Simulation summary

NiWO4 (space group P2/c), spins ferromagnetic | mBJ | largest local spin magnetic moment μ_spin 1.798 Bohr magnetons [experiment: NiWO4 (P2/c): ordered moment 2.25 μB (for Ni, by neutron diffraction, on a single crystal)]
AlGa2N3 (space group P3m1, trigonal), +1.5% biaxial strain in the (0001) plane | PBEsol | strain perpendicular to the (0001) plane -0.614 %
HfSiGeO6 (space group P2) | TPSS | computed Eg (direct) 5.065 eV
AgBPb (space group P63/mmc) | PET-OMAD-S (machine-learned potential) (remark: without LO-TO splitting) | highest optical phonon frequency at Γ 493 cm^-1
Se2Sn3Te (space group I4/mmm, tetragonal), +2% biaxial strain in the (100) plane, other dimensions held | PET-MAD-S 1.6 (machine-learned potential) | strain energy 7.107 meV per atom | average in-plane stress (σxx + σyy)/2 (tensile > 0) 1.891 GPa
AlGaNP (space group Pmm2, orthorhombic) | PBEsol | volume per atom 15.1 Å³ per atom
Bi2STe2, free-standing 2D crystal, +4% biaxial strain in its plane | PBE+D4 | strain energy 23.32 meV per atom | average in-plane stress (tensile positive) 2.825 N/m
S2W (space group P63/mmc, hexagonal), +4.5% biaxial strain in the (0001) plane, other dimensions held | GFN1-xTB (tight binding) | strain energy 48.34 meV per atom | average in-plane stress (σxx + σyy)/2 (tensile > 0) 9.249 GPa
HfO6Sr2Zr (space group Fm-3m, cubic), at 5 GPa | r2SCANh | computed Eg (direct) 5.016 eV
Ge6Si5Sn (space group Cm, monoclinic), +1% uniaxial strain along [010] | GFN1-xTB (tight binding) | computed electronic band gap 0.23 eV
WCoCuAl (space group P4mm), +2% uniaxial strain along [100] | MACE-MPA-0 (machine-learned potential) | volume per atom 13.1 Å³ per atom
Bi2MnTe4 (space group R-3m, rhombohedral), +1.5% biaxial strain in the (0001) plane | rev-vdW-DF2 | computed electronic band gap 0.40 eV [experiment: unstrained Bi2MnTe4 (R-3m): band gap 0.17 eV (single crystal, 30 K, infrared interband onset)]
Ge2SbScTe5 (space group P3m1, trigonal), +2% uniaxial strain along [1-100] | rev-vdW-DF2 | volume per atom 29.4 Å³ per atom
Ga5In2P7 (space group R3m, rhombohedral) | PET-OMAD-S+D3(BJ) (machine-learned potential) | single-crystal elastic constant C44 32.84 GPa | νH 0.291 | hardness (Vickers, empirical estimate) 5.781 GPa | vL (polycrystal) 5.372 km/s | transverse wave speed cT in a polycrystalline solid 2.919 km/s | Debye temperature from elastic constants 351.5 K
CdGeAs2 (space group Amm2), -2% biaxial strain in the (001) plane | SevenNet-0 (machine-learned potential) | volume per atom 26.5 Å³ per atom
Sc3GaC (space group Pm-3m) | SCAN | volume per atom 17.9 Å³ per atom
Li2NbO6P (space group R3, rhombohedral), on the lattice of Li2NbSbO6 | PBE | mean nearest-neighbour distance 1.863 angstrom | mean distance between the phosphorus site and the 6 closest atoms 1.773 angstrom
AlAs3GaIn2Sb (space group Pmm2, orthorhombic), +2% uniaxial strain along [010] | PW91 | strain energy 2.189 meV per atom | σ (uniaxial, tension positive) 1.353 GPa
TiSi6C7 (space group R3m), +0.75% biaxial strain in the (0001) plane | PBEsol | lattice constant a 3.127 angstrom | unit-cell parameter c 53.72 angstrom | ρ_calc 3.290 g/cm³ | mean nearest-neighbour distance 1.901 angstrom | min. Ti–1NN distance 1.982 angstrom | longest center-to-vertex distance in the Ti coordination polyhedron 2.055 angstrom
Cs2TiCl6 (space group Fm-3m), at 3 GPa | TASK (remark: doubtful) | mh* (harmonic average over directions) 1.609 m_0
BaO6Ru2Sr (space group Amm2, orthorhombic) | MACE-MPA-0 (machine-learned potential) | volume per atom 13.2 Å³ per atom
AlBiZn6 (space group R-3m, rhombohedral) | PBE | ρ_calc 7.022 g/cm³ | mean nearest-neighbour distance 2.679 angstrom | lattice constant a 4.324 angstrom | mean distance between the aluminum site and the 14 closest atoms 2.883 angstrom
MgPbO2 (space group P4/nmm) | rev-vdW-DF2 | lowest optical phonon frequency at Γ (imaginary shown as negative) -92.76 cm^-1
B3GaN2P2 (space group R3m, rhombohedral) | rev-vdW-DF2 | computed electronic band gap 0.73 eV